{"formula": "Sc4FeTe", "sg": "C2/c", "xc": "SevenNet-l3i5 (machine-learned potential)", "mean atomic volume [Å³ per atom]": 21.5}
{"formula": "ellisite (Tl3AsS3)", "sg": "R3m", "xc": "r2SCAN meta-GGA", "mean atomic volume [Å³ per atom]": 27.6, "measured": "volume 26.41 Å³/atom (diffraction)"}
{"formula": "Cu3Ge", "sg": "Pm-3m", "xc": "GGA-PBEsol", "mean atomic volume [Å³ per atom]": 12.3}
{"formula": "Be4Zn3CdS2Te6", "sg": "Fmm2", "xc": "MACE-MPA-0 (machine-learned potential)", "mean atomic volume [Å³ per atom]": 24.6}
{"formula": "intermetallic Hf2CoAu", "sg": "P21/m", "xc": "r2SCAN meta-GGA", "mean atomic volume [Å³ per atom]": 17.8}
{"formula": "intermetallic Mo4Pd5Pt3", "sg": "C2", "xc": "GGA-PBEsol", "mean atomic volume [Å³ per atom]": 14.7}
{"formula": "intermetallic Mg4In4Ga", "sg": "Cm", "xc": "r2SCAN meta-GGA", "mean atomic volume [Å³ per atom]": 22.6}
{"formula": "ScCo2Mg", "sg": "Cmcm", "xc": "MACE-MPA-0 (machine-learned potential)", "mean atomic volume [Å³ per atom]": 14.6}
{"formula": "Ba2PdS (barium palladium sulfide)", "sg": "Imma", "xc": "r2SCAN meta-GGA", "mean atomic volume [Å³ per atom]": 33.6}
{"formula": "Os4Sb4TeS3", "sg": "P1", "xc": "r2SCAN meta-GGA", "mean atomic volume [Å³ per atom]": 19.7}
{"formula": "HfZr2SeSTe4", "sg": "Cm", "xc": "rev-vdW-DF2", "mean atomic volume [Å³ per atom]": 28.2}
{"formula": "BaLaNiRuO6", "sg": "I-4", "xc": "GGA-PBEsol", "mean atomic volume [Å³ per atom]": 12.2}
{"formula": "Zr3Pd4Sb2As2", "sg": "I-42m", "xc": "r2SCAN meta-GGA", "mean atomic volume [Å³ per atom]": 21.6}
{"formula": "Sn5Ge3O8", "sg": "Pmm2", "xc": "r2SCAN+rVV10", "mean atomic volume [Å³ per atom]": 15.9}
{"formula": "intermetallic CaZn2GaAl", "sg": "I-4m2", "xc": "PET-OMat-S (machine-learned potential)", "mean atomic volume [Å³ per atom]": 19.4}
{"formula": "Ti4WMn5", "sg": "P4/mmm", "xc": "MACE-MPA-0 (machine-learned potential)", "mean atomic volume [Å³ per atom]": 13.3}
{"formula": "NiAg2Cu4", "sg": "I4mm", "xc": "EAM (force field)", "remark": "doubtful: it relaxed to a cell whose proportions differ from the given one's by over 8%", "mean atomic volume [Å³ per atom]": 13.6}
{"formula": "Co2Cu2Al", "sg": "R-3m", "xc": "GGA-PBEsol", "mean atomic volume [Å³ per atom]": 11.2}
{"formula": "NaCdAs (sodium cadmium arsenide)", "sg": "Pnma", "xc": "r2SCAN meta-GGA", "mean atomic volume [Å³ per atom]": 22.7, "measured": "volume 22.71 Å³/atom (diffraction)"}
{"formula": "Pd5Ge (palladium germanide)", "sg": "C2/m", "xc": "GGA-PBEsol", "mean atomic volume [Å³ per atom]": 14.6}
{"formula": "GaAlSe3 (gallium aluminum selenide)", "sg": "Cmc21", "xc": "r2SCAN+D3(BJ)", "mean atomic volume [Å³ per atom]": 22.8}
{"formula": "intermetallic Co4PtNi", "sg": "P6/mmm", "xc": "r2SCAN meta-GGA", "mean atomic volume [Å³ per atom]": 11.8}
{"formula": "BiSF", "sg": "Pnma", "xc": "rVV10", "mean atomic volume [Å³ per atom]": 19.5}
{"formula": "zinc(II) oxide", "sg": "I4/m", "xc": "SevenNet-l3i5 (machine-learned potential)", "mean atomic volume [Å³ per atom]": 14.7, "measured": "ZnO (P63mc): volume 11.90 Å³/atom (298 K, diffraction)"}
{"formula": "Hf4NiGe4", "sg": "C2/m", "xc": "PET-OMat-S (machine-learned potential)", "mean atomic volume [Å³ per atom]": 17.4}
{"formula": "Hf2ZrNbN3 (hafnium zirconium niobium nitride)", "sg": "R3m", "xc": "r2SCAN meta-GGA", "mean atomic volume [Å³ per atom]": 13.1}
{"formula": "Rb2MgFeH6", "sg": "P-3m1", "xc": "MACE-MPA-0+D3(BJ) (machine-learned potential)", "mean atomic volume [Å³ per atom]": 13.9}
{"formula": "Al5InP2As3Sb", "sg": "Pmm2", "xc": "GGA-PBEsol", "mean atomic volume [Å³ per atom]": 23.8}
{"formula": "Cu4Zn2SnPbS8", "sg": "Pm", "xc": "r2SCAN meta-GGA", "mean atomic volume [Å³ per atom]": 20.2}
{"formula": "gadolinium cuprate", "sg": "I4/mmm", "xc": "MACE-MPA-0 (machine-learned potential)", "mean atomic volume [Å³ per atom]": 13.0, "measured": "volume 12.75 Å³/atom (diffraction)"}
{"formula": "Y3ScGeBiTe2", "sg": "Pm", "xc": "r2SCAN meta-GGA", "mean atomic volume [Å³ per atom]": 28.2}
{"formula": "intermetallic LaNiIn", "sg": "P-62m", "xc": "GGA-PBEsol", "mean atomic volume [Å³ per atom]": 21.5}